Computed values

DFT-LDA run on trigonal W₄SSe₇ (P3m1, trigonal), under uniaxial strain of -3% in the [112̄0] direction, other dimensions fixed finished: direction-averaged hole mass m_h (harmonic mean) = 1.030 m_0
r2SCAN meta-GGA run on monoclinic Ge₄ScBi₃Te₁₀ (Pm, monoclinic), +1.5% equibiaxial strain in (001), other strain components zero finished: mean in-plane normal stress in the tension-positive convention = 1.361 GPa
DFT (PBEsol) run on monoclinic SnGeSb₄Se₈ (Cm, monoclinic), ε_biax = +3% in the (010) plane finished: calculated energy gap = 0.00 eV
DFT (PBEsol) run on hexagonal LuGaO₃ (P6₃/mmc, hexagonal) finished: a-axis length = 3.418 Å, c-axis length = 11.56 Å, density = 8.310 g/cm3, average distance from each atom to its closest neighbor = 1.980 Å; vs experiment: LuGaO3 (phase not stated): density = 8.8 g/cm³
DFT-LDA run on rhombohedral TiTaNb₂Ir₈ (R3m, rhombohedral) finished: density of electronic states g(E) within roughly 0.4 eV on either side of the Fermi level = 1.034 states/eV per atom
DFT (PBEsol) run on tetragonal CaCdHg₆S₈ (P4̄2m, tetragonal), P = 2 GPa finished: direction-averaged hole mass m_h (harmonic mean) = 0.172 m_0
GFN1-xTB (tight binding) run on monoclinic silicon carbide (Cm, monoclinic) finished: volume = 11.5 Å³ per atom; vs experiment: SiC (24-layer polytype, R3m): volume = 10.37 Å³/atom (diffraction)
SCAN run on LaTiAl2O6 (I-42m) finished: total magnetic moment per atom = 0.10 Bohr magnetons per atom
DFT (PBE) run on tetragonal Si₃C (P4̄m2, tetragonal) finished: volume = 14.9 Å³ per atom
DFT-LDA run on rhombohedral BiSbSTe₂ (R3m, rhombohedral), ε_biax = +2.4% in the (0001) plane finished: conduction-band effective mass = 0.32 m_0
revPBE run on monoclinic Hf₂Pt₂S₇Se (Cm, monoclinic) (remark: doubtful: it includes the strain energy of another functional's geometry) finished: E_f = -0.82 eV atom⁻¹
revPBE run on orthorhombic chromium niobate (Cmmm, orthorhombic), +0.75% strain applied along the [010] axis finished: density of electronic states g(E) within roughly 0.2 eV on either side of the Fermi level = 0.154 states/eV per atom, DOS spin polarization near E_F = 94.80 %, largest single-site spin moment (m_max) = 2.782 μ_B